Computed values

1. anti-Ruddlesden-Popper Ca4Sb2O: r²SCAN+rVV10 magnetic moment per atom 0.0 Bohr magnetons per atom
2. BiFeO3 (space group P4mm): r²SCAN+U max. atomic moment 3.73 μB, μ0M 0.00 T, ferromagnetic stabilization energy relative to the lowest competing magnetic order -139 meV per magnetic atom [measured: BiFeO3 (R3c): saturation magnetisation = 0.03213 T (298 K, weak ferromagnetism of thin film, fields up to 10 kOe, VSM); BiFeO3 (perovskite, R3c): ordered moment = 3.7 μB (for Fe, neutron diffraction)]
3. RbFeF3 (space group Cmmm): r²SCAN+U crystal density 4.54 g/cc, E_compound − E_competing phases 6 meV per atom
4. scheelite SrWO4 (space group I41/a): DFT (r2SCAN) calculated energy gap 5.0 eV
5. La2Mn2O3Se2 (space group I4/mmm): hybrid DFT (HSE06) max. atomic moment 4.02 μB, μ0M 0.00 T, ferromagnetic stabilization energy relative to the lowest competing magnetic order -142 meV per magnetic atom [measured: ordered moment = 4.223 μB (for Mn, 12 K, time-of-flight neutron powder diffraction)]
6. Cs2MnCl5 (space group P4/mmm): r²SCAN+U+rVV10 area of the smallest interface cell matching the ZnO(0001) substrate to within 2% 48 Å²
7. orthorhombic SrHfO3 (space group Pnma): hybrid DFT (HSE06) calculated smallest valence-to-conduction band separation at the same k-point 5.85 eV [measured: SrHfO3 (Pnma): band gap = 6.1 eV (film, spectroscopic ellipsometry)]
8. CsCl-type LuIr: DFT (r2SCAN) compression modulus 160 GPa
9. anti-PbO-type CoS: DFT (r2SCAN) E_compound − E_competing phases 146 meV per atom
10. La2Co2Br (space group P-6m2): DFT (r2SCAN) epitaxial strain on h-BN(0001) (best simple symmetry-preserving lattice match) 6.3 %
11. orthorhombic NdCrO3: DFT (r2SCAN) (remark: 4f moments left out) magnetic moment per atom 0.0 Bohr magnetons per atom
12. LiCa4Sb3O (space group I4/mcm): hybrid DFT (HSE06) calculated smallest valence-to-conduction band separation at the same k-point 1.23 eV
13. Sc2CBr (space group R-3m), partner: Mg(0001): DFT (PBEsol) work of adhesion to Mg(0001) (PBEsol) 1.74 J/m²
14. Mn4PCl5 (space group I41/amd): r²SCAN+U max. atomic moment 4.45 μB, μ0M 0.00 T, ferromagnetic stabilization energy relative to the lowest competing magnetic order -41 meV per magnetic atom
15. BaZn(CO3)2 (space group R-3c): hybrid DFT (HSE06) calculated smallest valence-to-conduction band separation at the same k-point 5.93 eV
16. Ba2AlF7 (space group P42/m): a fit to the RPA's screening (on r²SCAN's bands) inverse screening radius 1.40 Å⁻¹